Simulation summary

crystal, symmetry, case, theory, result, lab value
Pb3ZrTi2O9, Pmm2, +3% biaxial strain in the (100) plane, LDA, unit-cell edge length a 3.850 Å; cell length b 12.07 Å; c lattice constant 4.315 Å; theoretical density 7.889 g/cm^3; avg. NN distance rNN 2.015 Å; min. Ti–1NN distance 1.753 Å, -
TaNbN2, Pmm2, -, PBEsol, unit-cell edge length a 2.863 Å; cell length b 2.929 Å; c lattice constant 5.070 Å; theoretical density 11.79 g/cm^3; avg. NN distance rNN 2.208 Å, -
YIn2N3, Immm, +0.8% biaxial strain in the (001) plane, PBE, unit-cell edge length a 3.403 Å; cell length b 4.887 Å; c lattice constant 9.892 Å; theoretical density 7.279 g/cm^3; avg. NN distance rNN 2.351 Å; min. N–1NN distance 2.333 Å, -
HfTaC2, R-3m, -, PBEsol, unit-cell edge length a 3.189 Å; c lattice constant 15.69 Å; theoretical density 13.82 g/cm^3; avg. NN distance rNN 2.245 Å, "Ta0.5Hf0.5C (alloy, rock salt, Fm-3m): density = 13.6 g/cm³ (X-ray diffraction)"
B2 YZn, Pm-3m, -, PBEsol, unit-cell edge length a 3.521 Å; theoretical density 5.867 g/cm^3; avg. NN distance rNN 3.050 Å, "a = 3.558 Å (β' (ordered beta-brass type), single crystal, 4.2 K, X-ray diffraction)"
Co2Au2In3Al3, Pm, +2.4% biaxial strain in the (001) plane, PBE, unit-cell edge length a 5.499 Å; cell length b 4.427 Å; c lattice constant 7.551 Å; theoretical density 8.466 g/cm^3; avg. NN distance rNN 2.581 Å; min. Al–1NN distance 2.382 Å, -
Ba2NiAl3O8, P2_1, -, PBE+U, unit-cell edge length a 5.346 Å; cell length b 9.161 Å; c lattice constant 8.862 Å; lattice parameter β (conventional cell) 92.30 deg, -
MgCdTe2, R3m, -, PBEsol, unit-cell edge length a 4.578 Å; c lattice constant 22.34 Å; theoretical density 4.814 g/cm^3; avg. NN distance rNN 2.794 Å; min. Te–1NN distance 2.788 Å; longest Te bond length in the first coordination shell 2.813 Å, -
NbWGe2Si2, Cm, +2% biaxial strain in the (001) plane, PBEsol, unit-cell edge length a 8.964 Å; cell length b 3.348 Å; c lattice constant 6.500 Å; theoretical density 8.791 g/cm^3; avg. NN distance rNN 2.676 Å; min. Nb–1NN distance 2.683 Å, -
PdNiGaAl, P4mm, -, PBEsol, unit-cell edge length a 2.942 Å; c lattice constant 6.000 Å; theoretical density 8.371 g/cm^3; avg. NN distance rNN 2.523 Å, -
Zr2CrSi6, C222, -2.4% biaxial strain in the (100) plane, PBE, unit-cell edge length a 4.860 Å; cell length b 8.330 Å; c lattice constant 6.502 Å; theoretical density 5.084 g/cm^3; avg. NN distance rNN 2.510 Å; min. Zr–1NN distance 2.602 Å, -
WMoSSe3, P3m1, -, PBE+D3(BJ), unit-cell edge length a 3.246 Å; c lattice constant 25.20 Å; theoretical density 7.924 g/cm^3; avg. NN distance rNN 2.490 Å; min. Mo–1NN distance 2.413 Å; longest Mo bond length in the first coordination shell 2.529 Å, -
Cs2MnS2, Ibam, -0.75% uniaxial strain along [001], PBEsol, unit-cell edge length a 7.249 Å; cell length b 13.74 Å; c lattice constant 6.342 Å; theoretical density 4.047 g/cm^3; avg. NN distance rNN 2.830 Å; min. Cs–1NN distance 3.462 Å, "Cs2MnS2 (Ibam): a = 7.589, b = 13.781, c = 6.414 Å (diffraction, on the paper's own axes)"
La2ScLuO6, Pm, -0.5% uniaxial strain along [001], PBE, unit-cell edge length a 6.172 Å; cell length b 3.876 Å; c lattice constant 6.184 Å; theoretical density 6.692 g/cm^3; avg. NN distance rNN 2.195 Å; min. Sc–1NN distance 2.005 Å, -
Cu2SnS3, Cc, -1.2% biaxial strain in the (001) plane, r²SCAN, unit-cell edge length a 6.561 Å; cell length b 11.36 Å; c lattice constant 6.709 Å; theoretical density 4.811 g/cm^3; avg. NN distance rNN 2.302 Å; min. Cu–1NN distance 2.277 Å, "Cu2SnS3 (Cc): a = 6.66, b = 11.54, c = 6.66 Å (powder, XRD, on the paper's own axes); unstrained Cu2SnS3 (monoclinic, Cc): density = 4.708 g/cm³ (X-ray density)"
RuCo3GeSi3, R3, -0.75% biaxial strain in the (0001) plane, PBEsol, unit-cell edge length a 6.303 Å; c lattice constant 7.978 Å; theoretical density 7.890 g/cm^3; avg. NN distance rNN 2.325 Å; min. Si–1NN distance 2.314 Å; longest Si bond length in the first coordination shell 2.869 Å, -
YCd2, P6/mmm, +3% biaxial strain in the (11-20) plane, PBE, unit-cell edge length a 5.022 Å; c lattice constant 3.604 Å; theoretical density 6.778 g/cm^3; avg. NN distance rNN 3.015 Å; min. Y–1NN distance 3.353 Å; longest Y bond length in the first coordination shell 3.604 Å, -
CoPt, Pm-3m, -, PBEsol, unit-cell edge length a 2.967 Å; theoretical density 16.15 g/cm^3; avg. NN distance rNN 2.570 Å; min. NN distance for Pt 2.570 Å, CoPt (P4/mmm): density = 15.5 g/cm³ (permanent magnet grade)
RuNiSi2, P21, +1.6% biaxial strain in the (100) plane, LDA, unit-cell edge length a 4.472 Å; cell length b 4.653 Å; c lattice constant 4.611 Å; theoretical density 7.476 g/cm^3; avg. NN distance rNN 2.356 Å; min. Si–1NN distance 2.342 Å, -
MoIr, P-3m1, -, r²SCAN, unit-cell edge length a 2.746 Å; c lattice constant 18.50 Å; theoretical density 15.84 g/cm^3; avg. NN distance rNN 2.708 Å; min. NN distance for Ir 2.681 Å, -
Sb2Se3, Pnma, +1.5% uniaxial strain along [010], PBE+D3(BJ), unit-cell edge length a 11.62 Å; cell length b 4.047 Å; c lattice constant 11.26 Å; theoretical density 6.023 g/cm^3; avg. NN distance rNN 2.694 Å; min. Sb–1NN distance 2.639 Å, "Sb2Se3 (Pnma): a = 11.781, b = 3.977, c = 11.631 Å (powder X-ray diffraction, on the paper's own axes); unstrained Sb2Se3 (orthorhombic, Pnma): density = 5.81 g/cm³ (298 K)"
SiC, Cm, -, r²SCAN, unit-cell edge length a 11.37 Å; cell length b 3.093 Å; c lattice constant 5.071 Å; theoretical density 3.016 g/cm^3; avg. NN distance rNN 1.809 Å; lattice parameter β (conventional cell) 98.14 deg, "SiC (4-layer polytype, P63mc): density = 3.2 g/cm³ (ceramic, sintered, mixed 4H/6H, powder with 1.69 wt% O)"
WReS4, -, "sheet, +1% uniaxial strain along a shortest lattice vector", r²SCAN, unit-cell edge length a 3.269 Å; cell length b 5.500 Å; avg. NN distance rNN 2.388 Å; geometric thickness (center to center of the outermost atoms) 3.121 Å; min. Re–1NN distance 2.370 Å; longest Re bond length in the first coordination shell 2.404 Å, -
Ga4Se3S, P3m1, -, PBE+D3(BJ), unit-cell edge length a 3.738 Å; c lattice constant 15.85 Å; theoretical density 4.745 g/cm^3; avg. NN distance rNN 2.445 Å, -